DFT results

crystal & symmetry & experiment & theory & remark & enthalpy of formation [eV/atom] \\
\hline
CaPdTe & F-43m & - & PET-OMat-S (machine-learned potential) & - & -1.07 \\
Ag$_4$AuIn$_3$ & P$\bar{6}$m2, hexagonal & - & HSE06 & - & 0.04 \\
InAgGeTe2S2 & C2, #5 & - & PET-OMat-S (machine-learned potential) & - & -0.28 \\
C$_4$GePbSi$_3$Sn & P1, triclinic & - & LAK & doubtful: it includes the strain energy of another functional's geometry & 0.48 \\
CsAcF4 & P4/mmm & - & PBEsol & - & -3.74 \\
3R-MoTe$_2$ & R3m, rhombohedral & MoTe2 (P21/m): formation enthalpy -84 kJ/mol (powder, 298.15 K, quoted from O'Hare and Hope) & rVV10 & - & -0.18 \\
MoPtTi$_2$ & Fm$\bar{3}$m, cubic & - & PBEsol & - & -0.67 \\
Al$_2$As$_4$Ca$_2$Sr & C2/m, monoclinic & - & PET-OMat-S (machine-learned potential) & - & -0.89 \\